First-principles data

crystal & symmetry & experiment & theory & volume [Å^3/atom] \\
\hline
KHC4O4Cl2 & P1 & volume = 14.28 Å³/atom (90 K, diffraction) & DFT (r2SCAN) & 14.7 \\
Ti$_3$Ta$_3$Pt$_2$ & Pmm2 & - & DFT (r2SCAN) & 16.5 \\
Y$_3$Zr$_3$TaN$_8$ & R$\bar{3}$m & - & DFT (r2SCAN) & 13.5 \\
PdRuF6 & P-31c & - & DFT (r2SCAN) & 13.0 \\
Sr$_2$Pd$_3$AlGe$_4$ & P$\bar{4}$m2 & - & DFT (r2SCAN) & 19.9 \\
Sr$_3$Mg$_{11}$ & Immm & - & DFT (r2SCAN) & 29.3 \\
YPdF$_7$ & P2$_1$/c & - & DFT (r2SCAN) & 13.7 \\
Na$_2$AgNdI$_6$ & R3 & - & r2SCAN+rVV10 & 38.4 \\